ordered GaTe0.5Se0.5 (P-3m1), under uniaxial strain of +1.5% in the [1-100] direction / PBE+D3(BJ) / minimum optical phonon frequency ω_min at the Γ point (imaginary modes negative): 19.19 1/cm
NaCoCl3 (Cmcm), (001) plane strained biaxially by +1.6%, remaining dimensions unchanged / DFT-PBE / net magnetization: 0.6 μB/atom
TiO2 (titanium(IV) oxide) (P4_2/nmc), at 4 gigapascals / PBEsol+U (remark: doubtful) / directionally averaged hole effective mass (harmonic mean): 1.179 mₑ; vs lab value: TiO2 (anatase, I41/amd) at ambient pressure: hole mass = 0.8 m_e (298 K)
ordered InP0.5As0.5 (P-4m2) / SevenNet-l3i5 (machine-learned potential) / elastic tensor component C44: 31.73 GPa / Poisson's ratio from the Hill-averaged bulk and shear moduli: 0.278 / empirically estimated Vickers hardness: 4.017 GPa / longitudinal wave velocity of the polycrystalline aggregate: 4.175 km/s / shear sound speed (polycrystalline): 2.314 km/s / θD from the mean sound velocity: 252.6 K
TiMo3CN3 (P3m1), +2.25% shear strain between [1-100] and [0001] / MS2 / calculated E_gap: 0.0 eV
ordered PtSe0.25S1.75, 2D sheet, ε_biax = +1% in plane / GLLB-SC / effective mass of electrons: 0.68 mₑ
SrMgVO4 (I4mm) / PET-OMat-S (machine-learned potential) (remark: doubtful: it relaxed to a cell whose proportions differ from the given one's by over 8%; without LO-TO splitting) / highest Γ-point phonon frequency: 767 1/cm
ZrVC2 (C2/m) / DFT-PBE / calculated E_gap: 0.0 eV
Fe3SSe2 (P-3m1) / DFT (LDA) / density of electronic states g(E) within roughly 0.4 eV on either side of the Fermi level: 1.220 states/eV per atom / spin polarisation in the vicinity of the Fermi level: -48.98 % / maximum atom-resolved spin moment: 2.846 Bohr magnetons
cubic CsHgCl3, under uniaxial strain of +0.75% in the [110] direction / PBEsol+D3 / calculated E_gap: 0.0 eV
HfIrSi2 (Pmma) / DFT-PBE / V/N: 16 Å^3/atom
In4Ga2P3Sb3 (P3m1) / PET-OMAD-S (machine-learned potential) / GH: 24.95 GPa / polycrystalline Young's modulus (Hill): 64.65 GPa / elastic tensor component C11: 90.31 GPa / elastic tensor component C12: 35.88 GPa / elastic tensor component C13: 30.01 GPa / elastic tensor component C33: 102.3 GPa
PAsO4 (Pnma), -1% biaxial strain parallel to (100) / rev-vdW-DF2 / total energy per atom referenced to zero strain: 1.382 meV/atom / mean in-plane stress σ∥ (positive = tensile): -1.504 GPa
MnSe (manganese monoselenide) (P6_3/mmc) / DFT-HSE06 (remark: doubtful: the step to a band edge, which was taken from another method's bands, may not hold here) / calculated Eg (direct): 2.308 eV; vs lab value: MnSe (F-43m): band gap = 3.4 eV (film)
ordered KSnAs0.5Sb0.5 (P3m1), under uniaxial strain of +1% in the [1-100] direction / DFT (LDA) (remark: doubtful: the gap is so narrow that the bands may be inverted) / effective mass of electrons: 0.23 mₑ
LaRu3Si2 (P6/mmm) / LAK / density of electronic states g(E) within roughly 0.2 eV on either side of the Fermi level: 0.772 states/eV per atom